Simulation summary

| formula | symmetry | system | functional | remark | result | expt. |
|---|---|---|---|---|---|---|
| MnOTe | Imm2 | biaxially strained by -1% in the (001) plane | GGA-PBEsol | - | D(E) averaged from about 0.4 eV below to about 0.4 eV above E_F 0.461 states/eV per atom; largest local magnetic moment (spin contribution) 2.828 μB; E_strain 1.187 meV/atom; average in-plane stress (tensile positive) -0.919 GPa | - |
| PtMo3Te8 | Pmm2 | - | SCAN | - | D(E) averaged from about 0.4 eV below to about 0.4 eV above E_F 0.363 states/eV per atom | - |
| Co8MoNb2Ta | P3m1 | - | GGA-PBE | - | D(E) averaged from about 0.4 eV below to about 0.4 eV above E_F 1.489 states/eV per atom; spin polarisation in the vicinity of the Fermi level -11.81 %; largest local magnetic moment (spin contribution) 1.161 μB | - |
| ordered Hf0.25Zr0.5Ti0.25Si2 | Amm2 | - | LAK | - | D(E) averaged from about 0.4 eV below to about 0.4 eV above E_F 0.246 states/eV per atom | - |
| Ti2V2AlN3 | P63mc | - | DFT-LDA | - | D(E) averaged from about 0.4 eV below to about 0.4 eV above E_F 0.567 states/eV per atom | - |
| Ta2HfC3 | C2/m | - | GGA-PBEsol | - | D(E) averaged from about 0.4 eV below to about 0.4 eV above E_F 0.279 states/eV per atom | - |
| NiCu2O3 | P4_2/mmc | uniaxially strained by +1.2% along [110] | MS2 | - | D(E) averaged from about 0.4 eV below to about 0.4 eV above E_F 0.618 states/eV per atom | - |
| HfWO4 | Pc | +3.6% shear strain between [001] and [010] | GGA-PBE | - | D(E) averaged from about 0.4 eV below to about 0.4 eV above E_F 0.338 states/eV per atom | - |
| ordered MnGa0.5Al0.5 | Pmmm | spin-unpolarized | DFT-LDA | - | D(E) averaged from about 0.4 eV below to about 0.4 eV above E_F 1.808 states/eV per atom | - |
| Ag5Cu2Al5 | P3m1 | - | DFT-LDA | doubtful | D(E) averaged from about 0.4 eV below to about 0.4 eV above E_F 0.350 states/eV per atom | - |
| Zr3Ti3C2N4 | Cm | +3% uniaxial strain along [010], other dimensions held | GGA-PBEsol | - | D(E) averaged from about 0.4 eV below to about 0.4 eV above E_F 0.345 states/eV per atom; E_strain 13.98 meV/atom; applied uniaxial stress (σ > 0 for tension) 13.56 GPa | - |
| NiHfSi4 | P2/c | at the lattice parameters of TiNiSi4 | PW91 | - | D(E) averaged from about 0.4 eV below to about 0.4 eV above E_F 0.335 states/eV per atom | - |
| Pt2PdSi3 | P4mm | - | TPSS | - | D(E) averaged from about 0.4 eV below to about 0.4 eV above E_F 0.186 states/eV per atom | - |
| HfZr3Si4 | Pmma | on the lattice of HfTi3Si4 | DFT-LDA | - | D(E) averaged from about 0.4 eV below to about 0.4 eV above E_F 0.390 states/eV per atom | - |
| RuCoPd2Si8 | P4mm | -3% biaxial strain in the (001) plane | WC | - | D(E) averaged from about 0.4 eV below to about 0.4 eV above E_F 0.307 states/eV per atom | - |
| Zr2NbGeO8 | P-4m2 | - | GGA-PBE | doubtful | D(E) averaged from about 0.4 eV below to about 0.4 eV above E_F 0.214 states/eV per atom | - |
| antiperovskite GaMn3C | - | ferromagnetic (111) planes stacked antiferromagnetically | GGA-PBEsol | - | D(E) averaged from about 0.4 eV below to about 0.4 eV above E_F 0.859 states/eV per atom; largest local magnetic moment (spin contribution) 1.316 μB; energy relative to the FM-initialized state 12.95 meV per Mn atom | GaMn3C (cubic, Pm-3m): ordered moment = 1.8 μB (for Mn, 4.2 K) |
| ordered Mg1.5Cd0.5NiTe3 | Pm | - | GGA-PBE | - | D(E) averaged from about 0.4 eV below to about 0.4 eV above E_F 0.542 states/eV per atom; spin polarisation in the vicinity of the Fermi level -18.01 %; largest local magnetic moment (spin contribution) 0.702 μB | - |
| AuLaCaSi3 | Amm2 | biaxially strained by -0.75% in the (001) plane | r²SCAN | doubtful | D(E) averaged from about 0.4 eV below to about 0.4 eV above E_F 0.361 states/eV per atom; E_strain 1.249 meV/atom | - |
| Nb5TaAsP5 | Cm | +0.75% shear, axes [001] and [010] | GGA-PBEsol | - | D(E) averaged from about 0.4 eV below to about 0.4 eV above E_F 0.256 states/eV per atom; E_strain 0.547 meV/atom; tangential stress 1.490 GPa | - |
| AlPN2 | P3m1 | - | r2SCAN+rVV10 | - | D(E) averaged from about 0.4 eV below to about 0.4 eV above E_F 0.232 states/eV per atom | - |
| NiO | P4/nmm | at the lattice parameters of SnO | rev-vdW-DF2 | - | D(E) averaged from about 0.4 eV below to about 0.4 eV above E_F 0.893 states/eV per atom; spin polarisation in the vicinity of the Fermi level -44.78 %; largest local magnetic moment (spin contribution) 0.912 μB | unstrained NiO (rocksalt (cubic), antiferromagnetic, Fm-3m): ordered moment = 1.77 μB (for Ni) |
| WSiO4 | Pnc2 | - | GGA-PBE | - | D(E) averaged from about 0.4 eV below to about 0.4 eV above E_F 0.367 states/eV per atom | - |
| ordered Hf0.5Zr0.5N | Pmma | - | GGA-PBE | - | D(E) averaged from about 0.4 eV below to about 0.4 eV above E_F 0.248 states/eV per atom | - |